Calculated properties

Crystal; Space group; System; Method; Remark; Result; lab value
ZnVCaF6; P312; (0001)-plane biaxial strain: +1.2%; CAM-B3LYP; -; atomic volume 13 A^3/atom; -
AlGaB2N4; R3m; (0001)-plane biaxial strain: -1%; BLYP; -; atomic volume 9 A^3/atom; -
InAl5As3Bi3; P3m1; keeping the InAl5As3Sb3 lattice; HSE06 hybrid DFT; -; calculated lowest direct band-gap energy E_dir 0.374 eV; -
ordered Hf0.5Zr0.5O2; I41/a; -; r2SCAN meta-GGA; doubtful; phonon thermal conductivity along the c-axis at 300 K 3.061 W m-1 K-1; -
LaKSe2; P63/mmc; -; HSE06 hybrid DFT; doubtful: it includes the strain energy of another functional's geometry; formation enthalpy -2.0 eV per atom; -
BiInO3; Pna21; -; DFT (PBEsol); -; "lowest zone-center optical phonon frequency (negative if imaginary) 63.95 cm-1; mean electronic dielectric constant ε∞ 6.211; n∞ (orientational average) 2.492"; -
AuTa2Zr2; I4/mmm; -; PET-OMAD-S (machine-learned potential); without LO-TO splitting; highest-frequency Γ mode without LO–TO splitting 196 cm-1; -
Ga2ZnLa; P4/mmm; -; HSE06 hybrid DFT; -; formation enthalpy -0.4 eV per atom; -
GaPdHf4; I422; -; PET-MAD-S 1.6 (machine-learned potential); -; incompressibility 121 GPa; -
Ga4B2As3Sb3; P3m1; -; r2SCAN meta-GGA; without LO-TO splitting; highest-frequency Γ mode without LO–TO splitting 632 cm-1; -
TaNb2; C2/m; +1.5% uniaxial deformation along [100]; rev-vdW-DF2; -; atomic volume 18 A^3/atom; -
B2Ga2Al3As7; R3m; -; GFN1-xTB (tight binding); -; atomic volume 20 A^3/atom; -
Pt5Ta; C2/m; (001)-plane biaxial strain: -3%; HSE06 hybrid DFT; -; calculated band-gap energy 0.0 eV; -
Zn3PbTe2Se2; Cmm2; -; HSE06 hybrid DFT; -; atomic volume 29 A^3/atom; -
Mg6ZnSe3Te4; R3m; -; AM05; -; atomic volume 30 A^3/atom; -
Hf2PbSrS4O2; Imm2; -; DFT (PBEsol); -; incompressibility 79 GPa; -
Cs2NaRhCl6; P-3m1; -; PET-OMAD-S (machine-learned potential); without LO-TO splitting; highest-frequency Γ mode without LO–TO splitting 312 cm-1; -
WMoKCs3O8; P3m1; -; r2SCAN meta-GGA; -; formation enthalpy -2.3 eV per atom; -
germanium-I; -; -; HSE06 hybrid DFT; -; calculated band-gap energy 0.7 eV; -
TaFeCoSi; F-43m; -; BEEF-vdW; -; "single-crystal elastic constant C12 191.5 GPa; single-crystal elastic constant C44 104.8 GPa; largest local magnetic moment (spin contribution) 1.088 Bohr magnetons; Poisson's ratio (Voigt–Reuss–Hill average) 0.340; polycrystalline longitudinal sound velocity 5.654 km s⁻¹; polycrystalline transverse sound velocity 2.784 km s⁻¹"; -
chalcopyrite copper aluminum disulfide; I-42d; -; SevenNet-0 (machine-learned potential); -; formation enthalpy -0.8 eV per atom; -
NaAlMo2O8; P-3m1; -; DFT (PBEsol); -; atomic volume 14 A^3/atom; NaAlMo2O8 (C2/c): volume = 14.07 Å³/atom (diffraction)
Al2CO (aluminum monoxycarbide); P-4m2; -; DFT (PBEsol); without LO-TO splitting; highest-frequency Γ mode without LO–TO splitting 798 cm-1; -
Mg2Cd3S3Se2; R3m; -; r2SCAN meta-GGA; doubtful; "Tr(κL)/3 at 300 K 8.752 W m-1 K-1; phonon thermal conductivity along the c-axis at 300 K 6.475 W m-1 K-1; directionally averaged lattice thermal conductivity at 300 K without isotope scattering 9.031 W m-1 K-1"; -